With DD-r2SCANH, we obtain for KI2 [R-3m] a theoretical electronic band gap of 2.91 eV.

With B3LYP, we obtain for CsRbHfCl2I4 [Cm] a theoretical electronic band gap of 3.53 eV.

Measurements on unstrained BiNbO4 (phase not stated) find a band gap of 3.5 eV. Calculations on BiNbO4 (bismuth niobate) [C2/c] (biaxial ε_∥ = -2%, (001) plane) with vdW-DF-cx yield a theoretical electronic band gap of 2.56 eV.

Calculations on SrAg2Al2 [I4/mmm] with hybrid DFT (HSE06) yield a theoretical electronic band gap of 0.00 eV.

With hybrid DFT (HSE06), we obtain for Ag3SbO4 [P-43n] (-1% uniaxial strain along [110]) (remark: doubtful) a theoretical electronic band gap of 0.70 eV.

With optB88-vdW, we obtain for AgSbS [Pnma] (remark: doubtful: the gap is so narrow that the bands may be crossed or inverted) a theoretical electronic band gap of 0.13 eV.

In experiments on NbC (Fm-3m), the band gap is 0 eV (a metal, no gap). Calculations on NbC (niobium carbide) [P-62m] with WC yield a theoretical electronic band gap of 0.00 eV.

With DFT (r2SCAN), we obtain for Y2ZnAl [Amm2] a theoretical electronic band gap of 0.00 eV.